First-principles data

C3H8ON2F [P1]; HSE06+D3; computed smallest direct gap: 6.80 eV; mass density: 1.48 g/cm^3; E_compound − E_competing phases: 108 meV/atom
Ag3Pb2Cl7 [Cm]; HSE; computed smallest direct gap: 3.68 eV
LaPtBr [P-3m1]; HSE; computed smallest direct gap: 1.67 eV
MgGa2SiN4 [I-42m]; HSE; computed smallest direct gap: 4.38 eV; computed band-gap energy (incl. SOC): 4.20 eV; mass density: 4.71 g/cm^3; E_compound − E_competing phases: 30 meV/atom
AgPS [Pnma]; HSE; computed smallest direct gap: 1.08 eV
Sc2TeS2 [P-3m1]; HSE06+D3; computed smallest direct gap: 2.01 eV; computed band-gap energy (incl. SOC): 1.51 eV; mass density: 4.31 g/cm^3; E_compound − E_competing phases: 96 meV/atom
Ba2CuUO6 [I4/m]; HSE; computed smallest direct gap: 3.16 eV
MgIn2S4 [Fd-3m]; HSE; computed smallest direct gap: 2.75 eV
barium zinc tantalum oxide [P-3m1]; HSE; computed smallest direct gap: 5.21 eV; mass density: 7.93 g/cm^3; E_compound − E_competing phases: -32 meV/atom [experiment: density = 7.92 g/cm³ (1:2 ordered hexagonal perovskite, theoretical density from lattice parameters)]
chalcopyrite BeSiAs2; r2SCAN+rVV10; computed smallest direct gap: 1.28 eV
Li2BaSiTe4 [I-42m]; HSE; computed smallest direct gap: 1.41 eV; computed band-gap energy (incl. SOC): 1.39 eV; mass density: 4.53 g/cm^3; E_compound − E_competing phases: -26 meV/atom
ScB3O6 [Ibam]; HSE; computed smallest direct gap: 5.86 eV
Ca3In2As4 [Pnnm]; r2SCAN+rVV10; computed smallest direct gap: 0.65 eV
SnSb2Te4 [R-3m]; HSE; computed smallest direct gap: 0.29 eV
BaAs [P-62m]; HSE; computed smallest direct gap: 1.11 eV
CaFeF5 [P2_1/c]; HSE; computed smallest direct gap: 5.12 eV
Cd3ZnS4 [P-43m]; HSE; computed smallest direct gap: 2.33 eV
CsLi2BS3 [Pnma]; HSE06+D3; computed smallest direct gap: 4.20 eV; mass density: 2.79 g/cm^3; E_compound − E_competing phases: -1 meV/atom
cubic cadmium peroxide; r²SCAN; computed smallest direct gap: 1.94 eV
ZnInON [Pca2_1]; HSE; computed smallest direct gap: 1.34 eV
SrAg2GeSe4 [I222]; HSE; computed smallest direct gap: 0.98 eV; mass density: 5.51 g/cm^3; E_compound − E_competing phases: -7 meV/atom
TmCuO2 [R-3m]; HSE (remark: 4f levels left out); computed smallest direct gap: 4.07 eV
Sr3Zr2O7 [I4/mmm]; r2SCANh; computed smallest direct gap: 4.86 eV; computed band-gap energy (incl. SOC): 4.64 eV; mass density: 5.19 g/cm^3; E_compound − E_competing phases: 36 meV/atom
ordered ZnSe0.8S0.2 [R3m]; HSE06+D3; computed smallest direct gap: 2.55 eV; mass density: 5.19 g/cm^3; E_compound − E_competing phases: 8 meV/atom [experiment: ZnSe0.8S0.2 (P63mc): band gap = 2.84 eV (nanostructure, UV-vis absorption edge)]